Calculated properties

formula & space group & system & theory & remark & mean atomic volume [Å3/atom] & expt. \\
\hline
Ni$_3$AgSb$_2$Bi & #8 & uniaxially strained by +1.5% along [001] & PET-MAD-S 1.6 (machine-learned potential) & - & 18 & - \\
MnIr$_4$Ge$_6$ & #121 & - & SevenNet-l3i5 (machine-learned potential) & not the ground state & 18 & - \\
MnAl & P4/mmm & spins parallel & r²SCAN & - & 13 & - \\
niggliite (PtSn) & - & - & r2SCAN+SOC & - & 20 & volume 19.91 Å³/atom (diffraction) \\
WSeS & #12 & ordered C2/m structure with 55% unlike-atom pairs & GFN1-xTB (tight binding) & doubtful: it relaxed to a cell whose proportions differ from the given one's by over 8% & 18 & - \\
hexagonal GaTe & #194 & under 6 GPa & LDA & - & 26 & GaTe (C2/m) at ambient pressure: volume 29.94 Å³/atom (diffraction) \\
AgAlO$_2$ & #160 & - & MACE-MPA-0 (machine-learned potential) & - & 13 & AgAlO2 (P63/mmc): volume 11.09 Å³/atom (diffraction) \\
C$_8$O$_4$Se$_2$ & #58 & under 2 GPa & HSE06+D3 & - & 14 & C8O4Se2 (Pnnm) at ambient pressure: volume 15.39 Å³/atom (diffraction) \\
CH$_3$Cl$_3$Sn & #62 & under 2 GPa & r2SCAN+D3(BJ) & - & 17 & CH3Cl3Sn (Pnma) at ambient pressure: volume 20.38 Å³/atom (293 K, diffraction) \\
Sc$_2$Bi$_2$TeSe & #99 & -1% (100) biaxial strain & r2SCAN+rVV10 & - & 26 & - \\
CoPd & #221 & - & GGA-PBEsol & - & 13 & - \\
GaScB2N4 & I-4m2 & - & PET-OMAD-S (machine-learned potential) & doubtful: it relaxed to a cell whose proportions differ from the given one's by over 8% & 9 & - \\
Sc$_2$HfNiCu$_2$Al$_3$ & #8 & - & GGA-PBEsol & - & 16 & - \\
LaNd2SnO & P4/mmm & +1% biaxial strain in the (001) plane & HSE & - & 25 & - \\
CoCu$_2$ & #164 & -3% (0001) biaxial strain & GGA-PBEsol & - & 11 & - \\
Cd$_2$ZnSe$_2$Te & #119 & - & r²SCAN & - & 28 & - \\